First-principles data

Ta2O3(TeO3)2 (P21/c) by DFT-r2SCAN → m_h* (∥ b) 5.4 m0, hole band mass in a direction inclined at 20° to [100] 14 m0, hole effective mass along a direction 5° from [101] 21 m0
C10H7BrN2 (#14) by r2SCAN+rVV10 → atomic volume 10.6 Å^3/atom [measured: volume 11.02 Å³/atom (120 K, diffraction)]
TiBi4 (#124) by r2SCAN+rVV10 → unscreened Drude plasma energy 3.85 eV, lowest bare plasma energy over all polarisations 3.14 eV, lowest bulk plasmon energy 15.55 eV, plasmonic quality factor −ε_1/ε_2 at 633 nm 0.02, solar absorptivity of the opaque material 39 %, luminous transmittance of a 10 nm thick film 18 %
CsCuSeBr6 (#5) by r2SCAN+rVV10 → m_h* (∥ b) 8.4 m0, hole effective mass along a direction 19° from [10−1] 18 m0
Sc3MgZr2 (#123) by DFT-r2SCAN (remark: metallic, and in good metals electrons carry most of the heat) → B/G ratio 2.01, longitudinal sound velocity v_L 5.06 km/s, transverse wave speed c_T 2.77 km/s, average elastic wave velocity v_m 3.09 km/s, Debye temperature 320 K, minimum lattice thermal conductivity κ_min 0.71 W m⁻¹ K⁻¹
PdCuZn6 (#12) by DFT-r2SCAN → atomic volume 13.8 Å^3/atom
KCr(CO3)2 (#148) by r2SCAN+U → oxygen 2p occupation number per atom 4.8, normalized first moment of the occupied O 2p projected density of states about the VBM -3.61 eV
Ti3Ni2IrAl3 (#189) by DFT-r2SCAN → atomic volume 14.3 Å^3/atom
CaPt2In5 (Immm) by DFT-r2SCAN → avg. Bader charge (Ca) 1.47 e, avg. Bader charge (Pt) -1.47 e, avg. Bader charge (In) 0.29 e
FrMg4P3 (#123) by r2SCAN+rVV10 → V_zz at the Fr nucleus -4.43 ×10²¹ V/m², quadrupole asymmetry parameter for francium 0.00, V_zz at the Mg nucleus -2.37 ×10²¹ V/m², quadrupole asymmetry parameter for magnesium 0.22, Mg quadrupolar coupling magnitude 11.4 MHz, position of the highest-frequency peak in the magnesium NQR spectrum 3.39 MHz
Sr2ScZrO6 (#12) by DFT-r2SCAN → DOS at E_F 0.62 per eV per atom
Y3Pd2Zn7 (R-3m) by DFT-r2SCAN → C_abs/V of a small sphere in water (400–700 nm) 29 μm²/μm³, C_abs/V of a small sphere in water (700–1350 nm) 3.5 μm²/μm³
LaYAgAu (#38) by DFT-r2SCAN → interband contribution to ε_2 at 0.5 eV 94, interband contribution to ε_2 at 0.75 eV 53, interband contribution to ε_2 at 1 eV 34, interband contribution to ε_2 at 1.25 eV 28, interband contribution to ε_2 at 1.5 eV 21, interband contribution to ε_2 at 2 eV 11
KFe3(HAsO4)2(AsO4)2 (C2/c) by r2SCAN+U → calculated smallest direct band-gap energy E_g,dir 2.84 eV
Fr2NaScCl6 (#225) by r2SCAN+rVV10 → E_form -2.45 eV/atom
Rb2MoCl6 (R-3m) by r2SCAN+U+rVV10 shifted to the HSE06 gap → real part of the refractive index at 589 nm with the electric field perpendicular to c 2.04, refractive index along the c axis at 589 nm 2.00